Calculated properties

According to PBE+D3(BJ), trigonal TiS2 (titanium disulphide) (space group P-3m1, #164) has a mean atomic volume of 17.9 Å^3/atom. In experiments on TiS2 (P-3m1), the volume is 19.14 Å³/atom (diffraction). According to r2SCAN+D3(BJ), orthorhombic MgSiN2 (space group Pna21) has a mean atomic volume of 10.5 Å^3/atom. At the DFT-r2SCAN level, trigonal ordered Si0.5Ge0.5 (space group P3m1, #156) (-2% uniaxial strain along [0001]) shows a mean atomic volume of 21.2 Å^3/atom. At the AM05 level, monoclinic C4Nb5TiW2 (space group Pm, #6) (+1.6% uniaxial strain along [001]) shows a mean atomic volume of 13.3 Å^3/atom. According to PET-OMAD-S+D3(BJ) (machine-learned potential), cubic CsF6KPd (space group F-43m, #216) has a mean atomic volume of 17.2 Å^3/atom. At the PET-MAD-S 1.6 (machine-learned potential) level, monoclinic CoGe2Ni3Si2 (space group Pm, #6) (+4.5% biaxial strain in the (001) plane) shows a mean atomic volume of 12.9 Å^3/atom. At the PET-OMat-S (machine-learned potential) level, δ-titanium(II) hydride (space group Fm-3m, #225) shows a mean atomic volume of 7.2 Å^3/atom. Experimentally, TiH2 (Fm-3m) has a volume of 7.42 Å³/atom (diffraction). At the DFT-PBE level, trigonal C2Ge2PbSi3 (space group P3m1, #156) shows a mean atomic volume of 16.6 Å^3/atom. At the DFT-PBE level, antiperovskite Ca3GeN shows a mean atomic volume of 22.4 Å^3/atom. Experimentally, it has a volume of 21.53 Å³/atom (diffraction). According to GFN1-xTB (tight binding), rhombohedral ordered Ge0.1Si0.9 (space group R3m, #160) (-0.75% biaxial strain in the (0001) plane) has a mean atomic volume of 22.0 Å^3/atom. According to r2SCAN+rVV10+SOC, Cd2SeTe (space group P-4m2) has a mean atomic volume of 31.4 Å^3/atom. At the DFT (LDA) level, InSn (space group P63/mmc) shows a mean atomic volume of 27.5 Å^3/atom. At the PET-OMAD-S (machine-learned potential) level, monoclinic GeHfN8Si4 (space group Pm, #6) shows a mean atomic volume of 11.7 Å^3/atom. At the DFT-PBEsol level, cubic YZn2 (space group Fd-3m, #227) shows a mean atomic volume of 18.3 Å^3/atom. At the DFT-PBE level, orthorhombic GaK2NaP2 (space group Ibam, #72) (+3% uniaxial strain along [010]) shows a mean atomic volume of 26.4 Å^3/atom. In the lab, unstrained GaK2NaP2 (Ibam) shows a volume of 25.56 Å³/atom (diffraction). At the DFT-r2SCAN level, rock-salt stannous selenide shows a mean atomic volume of 27.2 Å^3/atom. Measurements on SnSe (Fm-3m) find a volume of 27.27 Å³/atom (diffraction). According to DFT-PBEsol, trigonal ordered Na0.75Li0.25S (space group P-3m1, #164) (+1.2% biaxial strain in the (0001) plane) has a mean atomic volume of 20.7 Å^3/atom. According to Stillinger-Weber (force field), monoclinic ordered HgS0.5Se0.5 (space group Cc, #9) has a mean atomic volume of 26.6 Å^3/atom. According to DFT-PBEsol, Na2GeO3 (space group Cmc21) has a mean atomic volume of 13.9 Å^3/atom. When Na2GeO3 (Cmc21) is measured, the volume is 13.78 Å³/atom (diffraction). At the r2SCAN+rVV10 level, Ga4TeSe2S (space group P3m1) shows a mean atomic volume of 25.2 Å^3/atom. According to DFT-PBE, tetragonal HfMoS4 (space group P-4m2, #115) has a mean atomic volume of 19.0 Å^3/atom. According to DFT-PBE, hexagonal C12InLi (space group P6/mmm, #191) (remark: doubtful: it relaxed to a cell whose proportions differ from the given one's by over 8%) has a mean atomic volume of 12.4 Å^3/atom. According to DFT-PBEsol, MgAgAs-type ErNiSb (-1.5% biaxial strain in the (001) plane) has a mean atomic volume of 20.0 Å^3/atom. Measurements on unstrained ErNiSb (F-43m) find a volume of 20.55 Å³/atom (diffraction). At the PET-OMAD-S (machine-learned potential) level, In2Ga3Sc3N8 (space group Pm) shows a mean atomic volume of 13.4 Å^3/atom.